| compound | symmetry | observed | theory | average volume per atom [Å³/atom] |
|---|---|---|---|---|
| AgScSnSe3 | Pnma | - | r2SCAN+rVV10 | 25 |
| AuHf4N3 | P63/mmc | - | r2SCAN | 14 |
| OsFr3O4 | I4/mmm | - | r2SCAN | 25 |
| La6CO5 | C2/m | - | r2SCAN | 18 |
| BaAu4Zn6 | P-6m2 | - | r2SCAN | 19 |
| SnIn5Sr3Ba2 | P-6m2 | - | r2SCAN | 34 |
| C14H10Br2N2 | P2_1/c | - | r2SCAN+rVV10 | 11 |
| IrZn6 | Cmmm | - | r2SCAN | 15 |
| Rh2Y2La | Cmcm | - | r2SCAN | 25 |
| PdSr3 | Pnma | - | r2SCAN | 39 |
| InCu3Ba2 | Fmmm | - | r2SCAN | 28 |
| C6H8CuIN2 | P21/c | volume 11.53 Å³/atom (298 K, diffraction) | r2SCAN+rVV10 | 11 |
| GaIn2Y2 | C2/m | - | r2SCAN | 25 |
| IrSrGe | P2_13 | - | r2SCAN | 24 |
| LaTlRb2Br6 | P2_1/c | - | r2SCAN+rVV10 | 38 |
| Ir2RhMg | Imma | - | r2SCAN | 14 |
| RuMnVGe | F-43m | - | r2SCAN | 13 |
| Y2Nb4Al3C3 | C2/c | - | r2SCAN | 16 |
| AlVTi2C | P4/mmm | - | r2SCAN | 14 |
| Al2NbTi | I-4m2 | - | r2SCAN | 16 |
| YZn3Ga2 | C2/m | - | r2SCAN | 18 |
| Sn2MnS3 | Pnma | - | r2SCAN+rVV10 | 24 |
| UCd2Na3Se6 | C2/m | - | r2SCAN+rVV10 | 24 |
| In3Cu2PdMg3 | P-62m | - | r2SCAN | 18 |
| PuPmK2Te4 | P2/m | - | r2SCAN+rVV10 | 37 |
| Pd7Y3Ge2 | I4/mmm | - | r2SCAN | 18 |
| MgMn5CrP6O24 | P1 | - | r2SCAN+U | 12 |
| In2CuS4 | I-4 | - | r2SCAN | 23 |
| ScY2LaS6 | R3 | - | r2SCAN+rVV10 | 25 |
| Zn2AuPt2 | P4/mbm | - | r2SCAN | 15 |
| SrCaCuP2O8 | P-1 | - | r2SCAN | 12 |
| NaB13C2 | Imma | - | r2SCAN | 8 |